First-principles data

At the MACE-MPA-0 (machine-learned potential) level, Sc4AgZn (P4/mmm) shows a volume of 21.6 Å³/atom.
At the HISS+SOC level, tetragonal ZnAg₂GeTe₄ (I4̄) shows a theoretical smallest direct gap of 1.067 eV.
At the PET-OMat-S (machine-learned potential) level, rhombohedral Al₅P₂AsSb₂ (R3m) shows an energy of formation of -0.34 eV/atom.
At the DFT (LDA) level, cubic AgMg₂Sb (Fm3̄m) shows a lowest optical phonon at the zone centre (negative if imaginary) of 74.23 cm⁻¹.
According to BEEF-vdW, Li2CdIn (F-43m) (on the lattice of Li2IrIn) has a density of states within about 0.2 eV of the Fermi level of 0.221 states/eV per atom and a mean Fermi velocity of 11.90 10⁵ m/s.
At the BEEF-vdW level, rhombohedral HgO (R3m) (remark: doubtful: it relaxed to a cell whose proportions differ from the given one's by over 8%) shows a density of states within about 0.2 eV of the Fermi level of 0.115 states/eV per atom.
At the DFT (LDA) level, orthorhombic HgNa₂SiS₂Se₂ (Fmm2) shows an energy of formation of -0.72 eV/atom.
According to DFT-PBEsol, cubic ordered Si₀.₂₅Ge₀.₇₅C (P4̄3m) (remark: doubtful: two programs disagree under PBEsol) has a mean lattice thermal conductivity at 300 K with a single isotope of each element of 286.0 W/(m K).
At the DFT-PBEsol level, LuCoZn (Imma) shows a bulk modulus of 122 GPa.
According to PET-OMat-S (machine-learned potential), orthorhombic Al₂Co₃Ge (Cmmm) (at the lattice parameters of Co₃Ga₂Ge) (remark: without LO-TO splitting) has a top optical phonon of 340 cm-1.
According to DFT-PBEsol, trigonal Al₂GaP₃ (P3m1) (-2.4% [0001] uniaxial strain, lateral dimensions fixed) has an energy relative to the unstrained cell of 6.516 meV/atom and a uniaxial stress, positive in tension of -4.196 GPa.
According to rSCAN, tetragonal Bi₂OS₂ (P4/nmm) (biaxial ε_∥ = -3%, (110) plane) has a theoretical band gap of 0.88 eV. Measurements on unstrained Bi2OS2 (tetragonal layered, CeOBiS2 type, P4/nmm) find a band gap of 0.99 eV (powder, diffuse reflectance).
At the DFT-HSE06 level, monoclinic Zn₂SnCdTe₄ (C2/m) (biaxial ε_∥ = +1%, (010) plane) shows a density of states within about 0.2 eV of the Fermi level of 0.119 states/eV per atom, an energy relative to the unstrained cell of 1.445 meV/atom and a mean in-plane stress, positive in tension of 0.881 GPa.
According to GAM, orthorhombic ZnCd₄S₄Te (Imm2) has a theoretical band gap of 0.43 eV.
At the MACE-MPA-0 (machine-learned potential) level, MnFeNiGa (F-43m) (at 5 GPa) shows a volume of 11.8 Å³/atom.
At the DFT-PBEsol level, tetragonal Pt₂IrNb₃ (P4/mmm) shows a density of states within about 0.2 eV of the Fermi level of 0.658 states/eV per atom, a shear modulus (Hill average) of 126.7 GPa, a Young's modulus (Hill average) of 327.4 GPa, an elastic constant C11 of 481.1 GPa, an elastic constant C12 of 113.8 GPa and an elastic constant C13 of 177.3 GPa.